First-principles data

Calculations on monoclinic Au6 Ga1 Zr1 in C2/m with r²SCAN yield a calculated band gap of 0.00 eV.
Calculations on KRh(SO4)2 in C2/m with HSE yield a calculated band gap of 3.46 eV.
With r²SCAN, we obtain for rhombohedral Ca1 Pd3 Pt6 Sr2 in R-3m a calculated band gap of 0.00 eV.
With HSE, we obtain for orthorhombic Ba4 Mg1 O30 Ta10 in Imm2 a calculated band gap of 4.07 eV.
Calculations on monoclinic Ac2 Hg3 O6 in C2/m with r²SCAN yield a calculated band gap of 2.69 eV.
With r²SCAN, we obtain for orthorhombic Co1 Pt1 Ti1 in Cmcm a calculated band gap of 0.00 eV.
Calculations on monoclinic Cl8 Cs1 H2 Ru1 in C2/m with HSE yield a calculated band gap of 1.72 eV.
With r²SCAN, we obtain for rhombohedral Ca2 Mg1 N1 in R-3m a calculated band gap of 0.00 eV.
Calculations on NpHCl5 in C2/c with r2SCAN+rVV10 yield a calculated band gap of 1.44 eV.
With HSE, we obtain for trigonal Bi4 Se7 Sn1 in P-3m1 a calculated band gap of 0.74 eV.
Calculations on tetragonal Ba2 Mo1 O6 Zr1 in I4/mmm with HSE yield a calculated band gap of 0.82 eV.
Calculations on monoclinic F1 Li2 O2 V1 in C2/m with HSE yield a calculated band gap of 2.54 eV.
With HSE, we obtain for triclinic C8H7N9O8 in P-1 a calculated band gap of 3.96 eV.
With r²SCAN, we obtain for orthorhombic Mn1 Pa2 S5 in Pbam a calculated band gap of 0.00 eV.
Calculations on tetragonal ordered Sc3In0.5Al0.5 in P4/mmm with r²SCAN yield a calculated band gap of 0.00 eV.
With r²SCAN, we obtain for monoclinic C1 Co2 Ge1 Sn1 Y2 in Cm a calculated band gap of 0.00 eV.
Calculations on RbInCr2O8 in C2/m with HSE yield a calculated band gap of 3.93 eV.
With r²SCAN, we obtain for cubic Fe4 Ga1 Hf1 in F-43m a calculated band gap of 0.00 eV.
Calculations on UZrSe4 in C2/m with HSE yield a calculated band gap of 1.27 eV.
Calculations on rhombohedral P2 S6 Zn2 in R-3 with HSE yield a calculated band gap of 3.23 eV. Measurements on P2 S6 Zn2 (C2/m) find a band gap of 3.3 eV (optical absorption).
Calculations on Sr21Co14O43 in P-1 with r2SCAN+U yield a calculated band gap of 0.77 eV.
With HSE, we obtain for hexagonal EuAu3(CN)6·3H2O in P6_3/mcm a calculated band gap of 0.20 eV.
With r2SCAN+rVV10, we obtain for monoclinic Ba2 Np1 Te6 Tl3 in C2/m a calculated band gap of 0.00 eV.
Calculations on monoclinic C7H8S in P2_1/c with HSE yield a calculated band gap of 4.72 eV.